Simulation summary

Crystal & Space group & Case & Theory & Remark & Result & measured \\
\hline
SrBiMnO4 & C2 & - & PBE+U & - & lattice constant a 11.49 Å; lattice constant b 5.801 Å; lattice constant c 7.190 Å; β of the conventional cell 118.6 ° & - \\
GdScFe$_{4}$ & F$\bar{4}$3m & - & GGA-PBEsol & not the ground state & lattice constant a 6.987 Å; density 8.288 g/cm³; mean distance to the nearest neighbour 2.607 Å; shortest distance from Fe to its first shell of neighbours 2.463 Å; longest distance from Fe to its first shell of neighbours 2.478 Å & - \\
NiZnN$_{2}$Cl$_{2}$ & Amm2 & at 6 GPa & rev-vdW-DF2 & - & lattice constant a 3.487 Å; lattice constant b 3.185 Å; lattice constant c 14.73 Å; density 4.525 g/cm³; mean distance to the nearest neighbour 1.969 Å; shortest distance from Cl to its first shell of neighbours 1.989 Å & - \\
Li$_{2}$CoMn$_{3}$O$_{8}$ & R$\bar{3}$m & uniaxial [11$\bar{2}$0] strain of +2% & GGA-PBE & - & lattice constant a 5.737 Å; lattice constant c 14.08 Å; density 4.479 g/cm³; mean distance to the nearest neighbour 1.930 Å; shortest distance from O to its first shell of neighbours 1.920 Å; longest distance from O to its first shell of neighbours 1.968 Å & - \\
TiRuV$_{4}$W$_{2}$O$_{20}$ & Pm & uniaxial [001] strain of +1.2% & GGA-PBE & - & lattice constant a 6.843 Å; lattice constant b 5.477 Å; lattice constant c 11.97 Å; density 3.855 g/cm³; mean distance to the nearest neighbour 1.754 Å; shortest distance from O to its first shell of neighbours 1.678 Å & - \\
CdCoF$_{4}$ & Cmmm & FM ordering & GGA-PBEsol & - & lattice constant a 6.921 Å; lattice constant b 6.946 Å; lattice constant c 3.317 Å; density 5.152 g/cm³; mean distance to the nearest neighbour 2.051 Å & - \\
Ga5As3Sb2 & Cm & -0.75% biaxial strain in the (001) plane & GGA-PBE & - & lattice constant a 13.82 Å; lattice constant b 4.176 Å; lattice constant c 10.31 Å; density 5.215 g/cm³; mean distance to the nearest neighbour 2.530 Å; shortest distance from As to its first shell of neighbours 2.493 Å & - \\
TiPt$_{3}$Si$_{4}$ & Pm & (001) in-plane biaxial strain of -2.25% & r²SCAN & - & lattice constant a 5.419 Å; lattice constant b 3.486 Å; lattice constant c 6.343 Å; density 10.33 g/cm³; mean distance to the nearest neighbour 2.439 Å; shortest distance from Si to its first shell of neighbours 2.393 Å & - \\
ordered K$_{0.5}$Na$_{0.5}$Co$_{2}$Se$_{2}$ & C2/m & (001) in-plane biaxial strain of +1.5% & GGA-PBE & - & lattice constant a 13.63 Å; lattice constant b 3.922 Å; lattice constant c 7.668 Å; density 5.197 g/cm³; mean distance to the nearest neighbour 2.541 Å; shortest distance from Co to its first shell of neighbours 2.338 Å & - \\
ordered Mg$_{0.5}$Zn$_{0.5}$O & R$\bar{3}$m & (0001) in-plane biaxial strain of +1% & GGA-PBE & - & lattice constant a 3.068 Å; lattice constant c 29.55 Å; density 5.033 g/cm³; mean distance to the nearest neighbour 2.148 Å; shortest distance from Zn to its first shell of neighbours 2.169 Å; longest distance from Zn to its first shell of neighbours 2.179 Å & - \\
CoAg$_{2}$Al$_{3}$ & P3m1 & uniaxial [1$\bar{1}$00] strain of -1% & GGA-PBE & - & lattice constant a 2.869 Å; lattice constant c 12.85 Å; density 6.395 g/cm³; mean distance to the nearest neighbour 2.614 Å; shortest distance from Al to its first shell of neighbours 2.427 Å; longest distance from Al to its first shell of neighbours 2.904 Å & - \\
BaHgO$_{2}$ & R$\bar{3}$m & - & GGA-PBEsol & doubtful & lattice constant a 4.096 Å; lattice constant c 19.21 Å; mean distance to the nearest neighbour 2.136 Å & a = 4.099, c = 19.355 Å (powder, diffraction) \\
GeS & R3m & uniaxial [0001] strain of -2% & GGA-PBEsol & - & lattice constant a 3.778 Å; lattice constant c 9.282 Å; density 4.546 g/cm³; mean distance to the nearest neighbour 2.573 Å; shortest distance from Ge to its first shell of neighbours 2.573 Å; mean transverse strain 0.457 % & unstrained GeS (amorphous): density 3.31 g/cm³ \\
Cd$_{3}$In$_{2}$SiO$_{8}$ & Cm & (100) in-plane biaxial strain of -2% & GGA-PBE & - & lattice constant a 18.45 Å; lattice constant b 3.285 Å; lattice constant c 6.243 Å; density 6.382 g/cm³; mean distance to the nearest neighbour 2.012 Å; shortest distance from In to its first shell of neighbours 2.149 Å & - \\
ordered Hf$_{0.5}$Zr$_{0.5}$Se$_{2}$ & - & sheet & GGA-PBE & - & lattice constant a 3.788 Å; lattice constant b 6.550 Å; mean distance to the nearest neighbour 2.688 Å; height between the outermost atoms 3.161 Å; shortest distance from Zr to its first shell of neighbours 2.704 Å; longest distance from Zr to its first shell of neighbours 2.706 Å & - \\
Hf$_{4}$CN$_{3}$ & Cmmm & uniaxial [100] strain of +3% & GGA-PBEsol & - & lattice constant a 6.585 Å; lattice constant b 9.004 Å; lattice constant c 3.166 Å; density 13.59 g/cm³; mean distance to the nearest neighbour 2.248 Å; shortest distance from Hf to its first shell of neighbours 2.239 Å & - \\